Volume: calculated and measured

Heusler Fe2TiGa
- calculated, LDA: 11.52 Å³/atom
- calculated, r2SCAN: 13.24 Å³/atom
- calculated, PBEsol: 11.89 Å³/atom
- lab: 12.54 Å³/atom (diffraction)

Cs7O (P-6m2)
- calculated, r2SCAN: 93.95 Å³/atom
- lab: 87.07 Å³/atom (diffraction)

C4H18N2O9P2 (P-1)
- calculated, r2SCAN+rVV10: 8.25 Å³/atom
- lab: 8.70 Å³/atom (diffraction)

C2H12ClNNa2O8P2 (P21/m)
- calculated, r2SCAN+rVV10: 9.87 Å³/atom
- lab: 10.29 Å³/atom (298 K, diffraction)